Calculations on the (010) surface of YScInN3 (Imm2) (9.5 Å film) with PET-OMat-S (machine-learned potential) yield a surface energy of 0.84 J/m2. Calculations on the (010) surface of Bi2Sb2S3Te3 (Cm) (4.1 Å film) with HSE06@PBE yield an electron affinity of 3.30 eV. With DFT (PBEsol), we obtain for the (110) surface plane of α-caesium chloride (5.8 Å film) a surface energy of 0.16 J/m2. With r2SCAN meta-GGA, we obtain for a (110)-oriented film of indium monoantimonide (InSb) (about 12 Å thick, with N for the outermost Sb) a work function of 4.10 eV. With DFT (PBE), we obtain for Ga substituting for Si (site 4 of 6) in Si6Ge5Sn (P3m1) (16.7% Ga) a lattice constant a of 4.017 Å, a lattice constant c of 20.09 Å, a mean distance from the doped site to its 4 nearest neighbours of 2.480 Å and a change in volume per atom of 1.726 %. When Pd (Fm-3m) is measured, the longitudinal speed of sound is 4372 m/s, or 4.372 km/s (polycrystal, 293 K), the transverse speed of sound is 1900 m/s (fcc) and the Debye temperature is 275 K (from elastic constants, elastic constants extrapolated to 0 K). Calculations on palladium (Pd) (Fm$\bar{3}$m) with MEAM (force field) yield a longitudinal speed of sound in a polycrystal of 4.673 km/s, a transverse speed of sound in a polycrystal of 2.035 km/s and an elastic Debye temperature of 279.3 K. With SCAN, we obtain for the (100) surface plane of ordered Ge$_{0.25}$Si$_{0.75}$ (Pmn2$_1$) (5.9 Å film, hydrogen-capped) an electron affinity of 2.90 eV. With r2SCAN meta-GGA, we obtain for spinel GeN$_4$Si$_2$ an energy of mixing from Si3N4 and Ge3N4 in the Fd-3m structure of -39.96 meV/atom. Measurements on bulk ZrO2 (tetragonal, P42/nmc) find a band gap of 5.8 eV. With BLYP, we obtain for the (100) surface plane of zirconium(IV) oxide (ZrO$_2$) (P4$_2$/nmc) (5.4 Å film) a calculated band gap of 2.60 eV. With revPBE+D3(BJ), we obtain for Cu substituting for Zn in Mg5ZnO6 (P2/m) (1 in 4) a net spin moment of the cell of 1 μB and a largest spin moment on one atom of 0.758 μB. Calculations on the (11$\bar{2}$0) surface plane of wurtzite magnesium telluride (6.9 Å film) with r2SCAN meta-GGA yield an ionization energy of 6.05 eV. When bulk SiC (3C, F-43m) is measured, the band gap is 2.2 eV (bulk). Calculations on the (110) surface plane of 3C-carborundum (F$\bar{4}$3m) (20.0 Å film, hydrogen-capped) with HSE06@PBE yield a calculated band gap of 2.46 eV.